Computed values

We ran PBE+D3(BJ) on I substituting for Se in 2H-MoSSe in P63mc (under +1.5% of biaxial strain in the (0001) plane, 12.5% I) and found that its lattice constant a is 3.260 Å, its lattice constant c is 12.42 Å, its mean distance from the doped site to its 3 nearest neighbours is 2.779 Å and its change in volume per atom is 0.958 %.

We ran r2SCAN on the point defect Ga(Cd) in Cd₄Se₃S in No. 215 (1 in 16) and found that its lattice constant a is 6.069 Å, its mean distance from the doped site to its 4 nearest neighbours is 2.442 Å and its change in volume per atom is -0.247 %.

When the point defect Hf(Sc) in YSc₂N₃ in No. 164 (1 in 8) is calculated with LDA, the lattice constant a is 3.226 Å, the lattice constant c is 7.922 Å, the mean distance from the doped site to its 6 nearest neighbours is 2.217 Å and the change in volume per atom is -0.202 %.

When InAlPAs in No. 25 is calculated with r2SCAN, the lattice constant a is 4.070 Å, the lattice constant b is 4.097 Å and the lattice constant c is 5.794 Å.

When Nb2AsP in Pc is calculated with PBE, the lattice constant a is 4.821 Å, the lattice constant b is 4.821 Å, the lattice constant c is 6.270 Å, the density is 7.199 g/cm³, the mean distance to the nearest neighbour is 2.567 Å and the β of the conventional cell is 112.6 °.

We ran PBEsol on B2 FeTi and found that its lattice constant a is 2.912 Å. When FeTi (Pm-3m) is measured, a = 2.976 Å (diffraction).

We ran PBE on BaPbAl₄Te₈ in No. 89 and found that its lattice constant a is 8.476 Å and its lattice constant c is 6.757 Å.

We ran PBEsol on Pb₂TiSnO₆ in No. 99 and found that its lattice constant a is 3.993 Å, its lattice constant c is 8.172 Å, its density is 8.628 g/cm³, its mean distance to the nearest neighbour is 2.080 Å and its mean distance from Ti to its 6 nearest neighbours is 1.990 Å.

When InAlN2 in P3m1 is calculated with PBE, the lattice constant a is 3.335 Å and the lattice constant c is 5.495 Å.

When the point defect Mg(Al) (site 4 of 4) in GaAl₄As₃Sb₂ in No. 8 (1 in 12) is calculated with PBE, the lattice constant a is 7.246 Å, the lattice constant b is 4.187 Å, the lattice constant c is 17.48 Å, the mean distance from the doped site to its 4 nearest neighbours is 2.665 Å and the change in volume per atom is 0.698 %.

When the point defect In(Si) in MnSiN₂ in No. 33 (1 in 8) is calculated with r2SCAN, the lattice constant a is 5.336 Å, the lattice constant b is 6.487 Å, the lattice constant c is 5.090 Å, the mean distance from the doped site to its 4 nearest neighbours is 2.095 Å and the change in volume per atom is 2.908 %.

We ran rev-vdW-DF2 on the point defect Sb(Si) in CrSiTe₃ in No. 148 (1 in 6) and found that its lattice constant a is 6.851 Å, its lattice constant c is 20.42 Å, its mean distance from the doped site to its 4 nearest neighbours is 2.859 Å and its change in volume per atom is 1.169 %.

When Sn substituting for Ge in WGeSi in I4mm (1 in 9) is calculated with r2SCAN, the lattice constant a is 3.284 Å, the lattice constant c is 8.058 Å, the mean distance from the doped site to its 10 nearest neighbours is 2.737 Å and the change in volume per atom is 1.830 %.

When t-ZrO₂ is calculated with LDA, the lattice constant a is 3.559 Å and the lattice constant c is 5.113 Å. Experiment gives ZrO2 (P42/nmc) a = 5.11 Å (tetragonal, face-centred fluorite-type cell).

When the point defect Sn(Sb) (site 3 of 3) in In₄Al₂As₃Sb₃ in No. 156 (1 in 9) is calculated with PBEsol, the lattice constant a is 4.365 Å, the lattice constant c is 21.52 Å, the mean distance from the doped site to its 4 nearest neighbours is 2.672 Å and the change in volume per atom is -0.044 %.

When Nb substituting for Mo in WMoO6 in P4mm (1 in 4) is calculated with r2SCAN, the lattice constant a is 5.325 Å, the lattice constant c is 4.012 Å, the mean distance from the doped site to its 5 nearest neighbours is 1.927 Å and the change in volume per atom is 1.091 %.